According to LDA, CoNi7 (Fm-3m) (-0.5% biaxial strain in the (001) plane) has a density of states within about 0.2 eV of the Fermi level of 1.522 states/eV per atom, a spin polarisation near the Fermi level of -79.61 %, a largest spin moment on one atom of 1.599 μB, an energy relative to the unstrained cell of 0.507 meV/atom and a mean in-plane stress, positive in tension of -1.698 GPa.
At the PBEsol level, V5RhCd2 (P-4m2) (on the lattice of V5RhGa2) shows a reflectance at 589 nm of 63.43 %, a refractive index at 589 nm of 3.393, an extinction coefficient at 589 nm of 4.221, a refractive index at 193 nm of 1.086 and an extinction coefficient at 193 nm of 2.257.
At the rev-vdW-DF2 level, WPt2SSe5 (P3m1) shows a density of states within about 0.2 eV of the Fermi level of 0.169 states/eV per atom.
At the WC level, Ru3PtNi2 (Cmmm) (remark: doubtful: it includes the strain energy of another functional's geometry) shows a formation energy of 0.15 eV per atom.
According to PBEsol, Ta2Nb7 (C2/m) (remark: without LO-TO splitting) has a highest zone-center phonon of 201 cm⁻¹.
According to r2SCAN, NbSn2 (Fddd) has a lattice constant a of 5.702 Å, a lattice constant b of 9.869 Å, a lattice constant c of 19.21 Å, a density of 8.119 g/cm³, a mean distance to the nearest neighbour of 2.890 Å and a shortest distance from Sn to another atom of 2.870 Å. When NbSn2 (Fddd) is measured, a = 5.648, b = 9.86, c = 19.127 Å (diffraction, on the paper's own axes) and the density is 8.08 g/cm³.
According to HSE06, Ta6V2Pd (Immm) (+1% uniaxial strain along [010]) has a calculated band gap of 0.00 eV.
According to HISS, HfZr2VN4 (Cm) (-0.75% uniaxial strain along [100]) has a calculated band gap of 0.00 eV.
At the MS-PBEl level, Ta5C3P2 (R-3m) shows a density of states within about 0.2 eV of the Fermi level of 0.264 states/eV per atom.
According to PET-OMat-S (machine-learned potential), Ag2MgGeSe3Te (Cm) (remark: without LO-TO splitting) has a highest zone-center phonon of 261 cm⁻¹.
According to mBJ, CsRb2MnO4 (I-4) (on the lattice of CsRb2ReO4) has a largest spin moment on one atom of 1.403 μB.
According to PBEsol, PdSi2 (C2/m) has a bulk modulus of 142 GPa.
According to WC, Ag2AuSn (P4/mmm) (on the lattice of Cu2AuSn) has a density of states within about 0.2 eV of the Fermi level of 0.268 states/eV per atom and a mean Fermi velocity of 11.56 10⁵ m/s.
At the SevenNet-l3i5 (machine-learned potential) level, Ge3Pb3C4 (R3m) (remark: doubtful: it relaxed to a cell whose proportions differ from the given one's by over 8%) shows a formation energy of 1.13 eV per atom.
According to HSEsol, body-centered cubic Al (at 10 GPa) has a density of states within about 0.2 eV of the Fermi level of 0.332 states/eV per atom and a mean Fermi velocity of 18.19 10⁵ m/s.
According to PET-OMat-S (machine-learned potential), CoRu2Ag (P4/mmm) has an elastic constant C44 of 93.19 GPa, a Poisson's ratio (Hill average) of 0.332, a longitudinal speed of sound in a polycrystal of 4.981 km/s, a transverse speed of sound in a polycrystal of 2.500 km/s and an elastic Debye temperature of 346.6 K.